DFT results

* TaNbWSi6 (P2): DFT-PBEsol (remark: without LO-TO splitting) highest Γ-point phonon frequency 425 1/cm
* Pb₃SSe₂ (C2/c): DFT-PBEsol (remark: without LO-TO splitting) highest Γ-point phonon frequency 184 1/cm
* Zn₃Cd₄S₅Te₂ (R3m), +0.5% biaxial strain parallel to (0001): DFT-PBEsol (remark: without LO-TO splitting) highest Γ-point phonon frequency 319 1/cm
* MoPt2-type Ni₂Cr: DFT-r2SCAN (remark: without LO-TO splitting) highest Γ-point phonon frequency 289 1/cm
* CaSrO₂ (I4₁/amd), -3% uniaxial deformation along [110]: r²SCAN+D3(BJ)-ATM (remark: without LO-TO splitting) highest Γ-point phonon frequency 373 1/cm
* CdSr₂BaTe₄ (Cmmm): PET-OMat-S (machine-learned potential) (remark: without LO-TO splitting) highest Γ-point phonon frequency 137 1/cm
* PdZr (P4/nmm), constrained to the TaPd lattice: DFT-PBEsol (remark: without LO-TO splitting) highest Γ-point phonon frequency 252 1/cm
* scandium vanadate (P2/c): DFT-PBEsol (remark: without LO-TO splitting) highest Γ-point phonon frequency 846 1/cm [expt.: ScVO4 (I41/a): highest zone-centre phonon = 826.1 cm⁻¹ (powder, Raman)]
* InSr₂SbO₆ (C2/m): DFT-PBEsol (remark: without LO-TO splitting) highest Γ-point phonon frequency 729 1/cm
* MgBeZn2Te4 (R3m): HISS (remark: without LO-TO splitting) highest Γ-point phonon frequency 484 1/cm
* ZnAuCsSe₂ (Cmme): MACE-MPA-0 (machine-learned potential) (remark: without LO-TO splitting) highest Γ-point phonon frequency 216 1/cm
* scandium oxide (P6₃/mmc): DFT-r2SCAN (remark: without LO-TO splitting) highest Γ-point phonon frequency 675 1/cm [expt.: Sc2O3 (Ia-3): highest zone-centre phonon = 669 cm⁻¹ (powder, Raman)]
* RuNb₂ (I4/mcm): HISS (remark: without LO-TO splitting) highest Γ-point phonon frequency 307 1/cm
* NaCuS (F-43m): DFT-PBEsol (remark: without LO-TO splitting) highest Γ-point phonon frequency 298 1/cm
* PoO2 (Fm-3m), +3% biaxial strain in the (001) plane: DFT-PBEsol (remark: without LO-TO splitting) highest Γ-point phonon frequency 457 1/cm
* magnesium hexafluorostannate (R3̄): DFT-PBEsol (remark: without LO-TO splitting) highest Γ-point phonon frequency 612 1/cm